{"compound": "Heusler AlRu2Ti", "space_group": "Fm-3m", "method": "r2SCAN", "mean atomic volume [Å³ per atom]": 14}
{"compound": "Cl6Tl2Zr", "space_group": "P2_1/c", "method": "r²SCAN+rVV10", "mean atomic volume [Å³ per atom]": 27}
{"compound": "KNa2O4V", "space_group": "P2_1/m", "method": "r2SCAN", "mean atomic volume [Å³ per atom]": 15}
{"compound": "Br6CrMnNa", "space_group": "P312", "method": "r²SCAN+U+rVV10", "mean atomic volume [Å³ per atom]": 26}
{"compound": "2H-WSeS", "space_group": "P63mc", "method": "optB86b-vdW", "mean atomic volume [Å³ per atom]": 19}
{"compound": "MgO4Rh2", "space_group": "Pnma", "system": "spin-unpolarized", "method": "r2SCAN", "mean atomic volume [Å³ per atom]": 11, "lab value": "MgO4Rh2 (Fd-3m): volume 11.08 Å³/atom (diffraction)"}
{"compound": "AsHgNa", "space_group": "Pbcm", "method": "r²SCAN+rVV10", "mean atomic volume [Å³ per atom]": 26}
{"compound": "CHg2NS", "space_group": "P-1", "method": "optB88-vdW", "mean atomic volume [Å³ per atom]": 22}
{"compound": "CoPTa", "space_group": "Pnma", "method": "r2SCAN", "mean atomic volume [Å³ per atom]": 13}
{"compound": "Cu3KSe2", "space_group": "C2/m", "method": "r2SCAN", "mean atomic volume [Å³ per atom]": 20}
{"compound": "Bi2O2Te", "space_group": "I4/mmm", "method": "r²SCAN+rVV10", "mean atomic volume [Å³ per atom]": 20}
{"compound": "GeP2", "space_group": "Pa-3", "method": "r2SCAN", "mean atomic volume [Å³ per atom]": 18}
{"compound": "CaLaMg2", "space_group": "Fm-3m", "method": "r2SCAN", "mean atomic volume [Å³ per atom]": 31}
{"compound": "BaPt", "space_group": "Pm-3m", "method": "r2SCAN", "mean atomic volume [Å³ per atom]": 28, "lab value": "BaPt (P63/mmc): volume 30.01 Å³/atom (293 K, diffraction)"}
{"compound": "Cd5Rh2", "space_group": "Pbam", "method": "r2SCAN", "mean atomic volume [Å³ per atom]": 19}
{"compound": "Ga25N25Na9", "space_group": "P3m1", "method": "r2SCAN", "mean atomic volume [Å³ per atom]": 14}